At the optPBE-vdW level, BaAl2O4 (P6322) (+2.4% biaxial strain in the (0001) plane) shows a cell volume per atom of 15.9 Å^3/atom. As measured, unstrained BaAl2O4 (P6322) has a volume of 14.88 Å³/atom (diffraction). According to DFT-HSE06, YAgGa (C2/m) has a heat of formation of -0.56 eV atom⁻¹. According to WC, rhombohedral perovskite KNbO<sub>3</sub> (biaxial ε<sub>∥</sub> = -4.5%, (11-20) plane) (remark: doubtful) has a direction-averaged hole mass m<sub>h</sub> (harmonic mean) of 1.371 m_0. At the DFT-r2SCAN level, Mo<sub>5</sub>Ge<sub>3</sub> (I4/mcm) (uniaxial strain ε = +1.5% along [001]) shows a computed bandgap of 0.00 eV. As measured, unstrained Mo5Ge3 (I4/mcm) has a band gap of 0 eV (metallic, no gap). According to BLYP, Sr<sub>2</sub>VGeO<sub>6</sub> (Fm-3m) (+1.5% shear, axes [001] and [110]) has a magnetization M of 0.10 μB/atom. At the MACE-MPA-0+D3(BJ) (machine-learned potential) level, C<sub>30</sub>H<sub>10</sub>F<sub>6</sub>N<sub>2</sub>O<sub>4</sub>S<sub>2</sub> (P2<sub>1</sub>/c) (P = 2 GPa) (remark: without LO-TO splitting) shows an ω<sub>max</sub>(Γ) of 3189 cm⁻¹. According to DFT-r2SCAN, ordered Ta<sub>0.3</sub>Nb<sub>0.7</sub> (C2/m) (biaxial ε<sub>∥</sub> = +0.5%, (010) plane) has a D(E) averaged from about 0.2 eV below to about 0.2 eV above E<sub>F</sub> of 1.359 states/eV per atom, a strain energy of 0.563 meV/atom and an avg. in-plane stress (+ = tension) of 0.966 GPa. At the PET-OMat-S (machine-learned potential) level, Ni2SnSb (Amm2) shows a heat of formation of -0.15 eV atom⁻¹. At the GW (G0W0 from r²SCAN) level, PbCd<sub>2</sub>ZnSe<sub>4</sub> (Pm) shows a computed bandgap of 1.40 eV. According to DFT-r2SCAN, M-Nb<sub>2</sub>O<sub>5</sub> (I4/mmm) has a unit cell dimension a of 20.46 angstrom, a unit-cell edge length c of 3.802 angstrom, a crystallographic density D<sub>x</sub> of 4.438 g/cm³ and an average nearest-neighbour interatomic distance of 1.858 angstrom. When Nb2O5 (I4/mmm) is measured, a = 20.44, c = 3.832 Å (M, X-ray powder diffraction) and the density is 4.4 g/cm³ (M, X-ray density). At the optPBE-vdW level, HfSe2 (Pa-3) shows a Voigt–Reuss–Hill shear modulus of 34.44 GPa, an aggregate Young's modulus Y (VRH) of 91.19 GPa, a relative energy vs. the Pnma polymorph of 43.37 meV/atom, a Hill-averaged Poisson ratio of 0.324 and a longitudinal wave speed c<sub>L</sub> in a polycrystal of 4.150 km/s. At the HSE06@PBE level, HfCl<sub>4</sub> (P2/c) (biaxial ε<sub>∥</sub> = -1%, (001) plane) shows a computed minimum direct energy gap of 5.409 eV. According to RPA@r²SCAN, GaTaO<sub>4</sub> (C2/m) has a heat of formation of -2.64 eV atom⁻¹. According to DFT-r2SCAN, Li<sub>2</sub>TaBiO<sub>6</sub> (R3) has a CBM effective mass of 0.71 m_0. According to DFT-PBEsol, Mg<sub>2</sub>Cd<sub>3</sub>SeTe<sub>4</sub> (I4mm) has a heat of formation of -0.51 eV atom⁻¹. According to DFT-HSE06, Cu<sub>2</sub>CdGeTe<sub>4</sub> (I-42m) has a computed minimum direct energy gap of 0.746 eV.